DFT results

CuInSe2 (R3m)
functional: DFT (PBEsol)
remark: without LO-TO splitting
highest phonon wavenumber at q = 0 (without LO–TO splitting): 225 cm⁻¹
experiment: CuInSe2 (I-42d): highest zone-centre phonon = 212 cm⁻¹ (unpolarised far-infrared reflectivity)